First-principles data

## monoclinic Hg₃ZnS₂Se₂ (Cm, #8)
DFT-LDA results
lowest optical phonon at the zone centre (negative if imaginary): 19.59 cm⁻¹

## hexagonal TaAlN₂ (P6̄, #174)
MACE-MPA-0 (machine-learned potential) results
volume: 11 Å³/atom

## rhombohedral In₂GaAlO₆ (R3, #146), +1.5% uniaxial strain along [11-20]
GGA-PBEsol results
lattice constant a: 5.207 Å
lattice constant c: 13.54 Å
density: 6.550 g/cm³
mean distance to the nearest neighbour: 1.960 Å
shortest distance from O to its first shell of neighbours: 1.890 Å
longest distance from O to its first shell of neighbours: 2.287 Å

## tetragonal Sr₂RuSnO₆ (I4/m, #87), -0.5% biaxial strain in the (100) plane
MACE-MPA-0 (machine-learned potential) results
remark: not the ground state
volume: 13 Å³/atom

## Ga3NPAs (Imm2)
HSE results
calculated band gap: 0.5 eV

## monoclinic silica (C2/c, #15)
GLLB-SC results
mean electron effective mass: 0.59 m_e
experiment: SiO2 (amorphous): electron mass 0.5 m_e (film, tunnelling effective mass, thermally grown thin oxide, Fowler-Nordheim tunnelling)

## monoclinic Ti₂Nb₃MoN₆ (Cm, #8)
WC results
density of states within about 0.4 eV of the Fermi level: 0.431 states/eV per atom

## AlCu (P4/mmm)
r²SCAN results
remark: doubtful: it relaxed to a cell whose proportions differ from the given one's by over 8%
volume: 13 Å³/atom
experiment: AlCu (C2/m): volume 14.03 Å³/atom (diffraction)

## GeTiO4 (P321)
GGA-PBEsol results
volume: 19 Å³/atom

## monoclinic Fe₂Pt₂PdNi (Cm, #8), +1.2% uniaxial strain along [100]
GGA-PBE results
calculated band gap: 0.0 eV

## orthorhombic antimony selenide (Pnma, #62)
PBE+D3(BJ) results
lattice constant a: 11.68 Å
lattice constant b: 3.989 Å
lattice constant c: 11.31 Å
density: 6.056 g/cm³
mean distance to the nearest neighbour: 2.692 Å
shortest distance from Sb to its first shell of neighbours: 2.641 Å
experiment: a = 11.781, b = 3.977, c = 11.631 Å (powder X-ray diffraction, on the paper's own axes), density 5.81 g/cm³ (orthorhombic, 298 K)

## rhombohedral MgPbSSe (R3m, #160)
GGA-PBE results
remark: doubtful
static dielectric constant: 47